[PET-OMAD-S (machine-learned potential)] Y4MgZnSe8 (F-43m): formation energy = -1.60 eV/atom
[r²SCAN] Y3TiCd5Si6 (P31m): density of states within about 0.4 eV of the Fermi level = 0.289 states/eV per atom
[MACE-MPA-0 (machine-learned potential)] indium gallium zinc oxide (R3m), neutral point defect Ga_Zn, 28-atom simulation cell, with respect to the elemental phases: formation energy = -0.75 eV
[rev-vdW-DF2] Tl4O3 (thallium oxide) (P21/m), atomically thin sheet, 2-layer: electron affinity = 3.75 eV
[LDA] Ta-V-Ru compound TaVRu2 (P4/mmm), (110) surface plane, film thickness 6.2 Å: density of states within about 0.2 eV of the Fermi level = 1.036 states/eV per atom
[rev-vdW-DF2] ScTaB2 (Pmn21), (100) surface, 9.4 Å film: density of states within about 0.2 eV of the Fermi level = 0.541 states/eV per atom
[LDA] (010) ZnBeSTe surface (Cm), film thickness 9.7 Å: electron affinity = 3.68 eV
[MACE-MPA-0 (machine-learned potential)] NiAs-type SnCu (P63/mmc): volume = 19.4 Å³/atom [measured: volume = 19.33 Å³/atom (diffraction)]